DFT results

* PON in Cc: hybrid DFT (HSE06) theoretical direct band gap 6.97 eV, theoretical band gap with SOC 6.84 eV
* NbS$_{3}$-I in P$\bar{1}$, triclinic: hybrid DFT (HSE06) theoretical direct band gap 1.40 eV, theoretical band gap with SOC 1.09 eV [measured: band gap 1.0 eV (photoconduction edge); NbS3 (type II, P21/m): band gap 0.38 eV (Peierls gap 2Δ of the charge-density-wave state)]
* C$_{8}$HF$_{7}$N$_{2}$ in P3$_{2}$, trigonal: hybrid DFT (HSE06) theoretical direct band gap 4.23 eV, theoretical band gap with SOC 4.23 eV
* C11H10F3IN2O3S in P-1: r2SCAN+rVV10 theoretical direct band gap 3.60 eV, theoretical band gap with SOC 3.44 eV
* Ba2NiF6 in I4/mmm: hybrid DFT (HSE06) theoretical direct band gap 6.26 eV
* Fe$_{3}$OF$_{5}$ in Pmn2$_{1}$, orthorhombic: hybrid DFT (HSE06) theoretical direct band gap 1.23 eV
* Sn$_{2}$VBr$_{6}$ in P2$_{1}$/c, monoclinic: hybrid DFT (HSE06) theoretical direct band gap 2.62 eV, theoretical band gap with SOC 2.52 eV
* Ba$_{3}$Sc$_{2}$AmO$_{9}$ in P$\bar{3}$m1, trigonal: hybrid DFT (HSE06) theoretical direct band gap 1.71 eV
* wurtzite GaAs in P6$_{3}$mc, hexagonal: hybrid DFT (HSE06) theoretical direct band gap 1.35 eV, theoretical band gap with SOC 1.23 eV, theoretical minimum direct band gap with spin-orbit coupling 1.23 eV [measured: GaAs (cubic, F-43m): band gap 1.4 eV (298 K); GaAs (phase not stated): band gap 1.42 eV (298 K, direct, intrinsic)]
* FeRhSbO$_{6}$ in P$\bar{3}$1c, trigonal: hybrid DFT (HSE06) theoretical direct band gap 1.04 eV
* Ti2Se3 in R-3: hybrid DFT (HSE06) theoretical direct band gap 0.98 eV
* Li2Ag(CO3)2 in P-1: hybrid DFT (HSE06) theoretical direct band gap 2.21 eV
* SrGdCoO$_{4}$ in I4mm, tetragonal: r2SCAN+U theoretical direct band gap 2.12 eV
* Li$_{4}$CoRuO$_{6}$ in C2, monoclinic: hybrid DFT (HSE06) theoretical direct band gap 2.82 eV
* C$_{4}$H$_{10}$Cl$_{4}$HfSe$_{2}$ in P2$_{1}$, monoclinic: hybrid DFT (HSE06) theoretical direct band gap 4.56 eV, theoretical band gap with SOC 4.53 eV, theoretical minimum direct band gap with spin-orbit coupling 4.53 eV
* Ba$_{2}$CuWO$_{6}$ in C2/m, monoclinic: hybrid DFT (HSE06) theoretical direct band gap 3.56 eV, theoretical band gap with SOC 3.53 eV
* Cs$_{4}$RbNaBi$_{2}$ in P$\bar{6}$m2, hexagonal: hybrid DFT (HSE06) theoretical direct band gap 0.50 eV, theoretical band gap with SOC 0.00 eV
* Tl2HgSiF6 in C2/m: hybrid DFT (HSE06) theoretical direct band gap 4.30 eV, theoretical band gap with SOC 3.16 eV, theoretical minimum direct band gap with spin-orbit coupling 3.91 eV
* Cs$_{2}$OsO$_{3}$ in P6$_{3}$/mmc, hexagonal: r2SCAN+rVV10 theoretical direct band gap 1.89 eV, theoretical band gap with SOC 1.59 eV
* C$_{11}$H$_{13}$CrNO$_{5}$S in P$\bar{1}$, triclinic: r2SCAN+rVV10 theoretical direct band gap 2.29 eV
* In2Se2S in C2/m: GW (G0W0@r2SCAN) theoretical direct band gap 2.35 eV, quasiparticle renormalization factor Z at the VBM 0.75, quasiparticle renormalization factor Z at the CBM 0.79, theoretical band gap with SOC 2.18 eV, theoretical minimum direct band gap with spin-orbit coupling 2.27 eV
* BaAu2Te2S6 in P-1: hybrid DFT (HSE06) theoretical direct band gap 2.73 eV, theoretical band gap with SOC 2.46 eV, theoretical minimum direct band gap with spin-orbit coupling 2.60 eV
* ScAlN$_{2}$ in Pmc2$_{1}$, orthorhombic: GW (G0W0@r2SCAN) theoretical direct band gap 4.58 eV, quasiparticle renormalization factor Z at the VBM 0.77, quasiparticle renormalization factor Z at the CBM 0.81
* C$_{4}$H$_{8}$N$_{4}$O$_{2}$ in P$\bar{1}$, triclinic: hybrid DFT (HSE06) theoretical direct band gap 4.90 eV, theoretical band gap with SOC 4.90 eV